Simulation summary

Experimentally, Ti2Sn (P63/mmc) has a volume of 17.81 Å³/atom (diffraction). At the r2SCAN level, Ti2Sn (Pnma) shows an atomic volume of 18.5 Å³ per atom.

According to r2SCAN, the La-Pd-Sn compound La3Pd2Sn3 (Cmcm) has an average Bader charge of La of 1.46 e, an average Bader charge of Pd of -1.07 e and an average Bader charge of Sn of -0.75 e.

According to r²SCAN+U, beta-CoB4O7 has a spacing between the uppermost valence band and the next one of like spin of 0.00 eV.

At the r2SCAN level, C15 PrNi2 shows an Im ε_inter at ħω = 3 eV of 18 and an Im ε_inter at ħω = 5 eV of 7.1.

At the r2SCAN level, the Sc-Bi compound Sc3Bi (I4/mmm) shows a mean imaginary part of the interband dielectric function from 800 to 2500 nm of 28.

At the r2SCAN level, Zr2CN (P4/mmm) shows a reflectance (λ = 450 nm) of 25 %, a reflectance (λ = 550 nm) of 21 %, a reflectance (λ = 633 nm) of 42 % and a reflectance (λ = 650 nm) of 47 %.

At the r2SCAN level, K2ScIO6 (R-3m) shows a K 3p orbital occupancy per atom of 6.0, a VBM-referenced center of mass of the occupied K 3p partial DOS of -11.60 eV, a Sc 3d orbital occupancy per atom of 1.2, a VBM-referenced center of mass of the occupied Sc 3d partial DOS of -3.15 eV, an I 5p orbital occupancy per atom of 1.4 and a VBM-referenced center of mass of the occupied I 5p partial DOS of -6.30 eV.

At the r2SCAN level, CuNb(PO4)2 (P2_1/m) shows a theoretical direct band gap of 0.59 eV.

According to r2SCAN, C15 YbRh2 has an average atomic basin volume of ytterbium from Bader analysis of 14.8 Å³ and an average atomic basin volume of rhodium from Bader analysis of 18.6 Å³.

At the r2SCAN level, the V-Mn-Ga compound V12MnGa3 (Pmmm) shows an average atomic basin volume of vanadium from Bader analysis of 12.1 Å³, an average atomic basin volume of manganese from Bader analysis of 15.9 Å³ and an average atomic basin volume of gallium from Bader analysis of 17.1 Å³.

At the r²SCAN+rVV10 level, the 121Sb Mössbauer spectrum of Sr2InSbTe5 (Cmc2_1) shows a Sb Mössbauer shift δ (w.r.t. InSb) of -6.48 mm/s, an eQV_zz(Sb) of 3.41 mm/s, a main component Vzz of the EFG tensor at Sb of -7.78 ×10²¹ V/m² and a quadrupole asymmetry parameter for antimony of 0.07.

At the r2SCAN level, the Li-Y-Pt-Sn compound LiYPtSn (F-43m) shows a B/G of 1.85, a P-wave velocity VP of 4.41 km s⁻¹, a shear-wave speed cs of 2.47 km s⁻¹, an average sound velocity of 2.75 km s⁻¹, a Debye characteristic temperature of 308 K and a minimum lattice contribution to the thermal conductivity of 0.74 W m⁻¹ K⁻¹.

According to r²SCAN+rVV10, La2Ge2Bi (P4/mbm) has a spectral position of the reflectivity minimum of 740 nm and a reflectance at the local minimum of the reflection spectrum of 51 %.

At the r2SCAN level, Sc5GaAl4 (P4/mmm) shows an unscreened Drude plasma energy of 3.45 eV, a minimum unscreened plasma energy over polarizations of 3.09 eV, a lowest bulk plasmon energy of 14.49 eV, a Q_LSP (−ε′/ε″) at 633 nm of 0.04, a percentage of solar radiation absorbed by an opaque slab of 43 % and a luminous transmittance of a 10 nm thick film of 17 %.

According to r2SCAN, the Ti-Co-Sn compound Ti3Co4Sn (P4/mmm) has an atomic volume of 13.7 Å³ per atom.

At the HSE06 level, Ca2LuSbO6 (C2/m) shows a theoretical direct band gap of 5.64 eV, a theoretical band gap in the presence of spin-orbit coupling of 5.52 eV and a theoretical direct band gap with SOC of 5.63 eV.